compound	space group	case	theory	remark	result	observed
MnFe2Si	P4/mmm	spins parallel	r2SCAN	-	volume 10.8 Å³ per atom	MnFe2Si (Fm-3m): volume = 10.92 Å³/atom (diffraction)
HfN (hafnium mononitride)	P6_3/mmc	-0.75% [0001] uniaxial strain	PBEsol	-	volume 11.4 Å³ per atom	unstrained HfN (Fm-3m): volume = 11.53 Å³/atom (diffraction)
Fe2MnB2	P4/mbm	-	PBEsol	-	net moment 0.93 μB per atom	-
CuC2N3 (copper(I) dicyanamide)	Pnma	pressure: 12 GPa	HSE06	-	calculated band gap 3.13 eV	-
C7H11NO5	P-1	+1% [010] uniaxial strain	HSE06+D3(BJ)	doubtful: the cell may not be fully relaxed	energy relative to the unstrained cell -0.061 meV/atom	-
HfV2N2	Immm	-	r2SCAN	-	elastic Debye temperature 559.6 K	-
RhPdIn2	Fm-3m	-	HISS	-	density of states within about 0.2 eV of the Fermi level 0.367 states/eV per atom; mean Fermi velocity 9.498 10⁵ m/s; shear modulus (Hill average) 29.70 GPa; Young's modulus (Hill average) 83.85 GPa; energy relative to the P4/mmm (form 1) structure 13.58 meV/atom; Poisson's ratio (Hill average) 0.412	-
FePt2Ag	P4/mmm	in the unit cell of FePt2Zn	PBEsol+SOC	-	net moment 0.86 μB per atom	-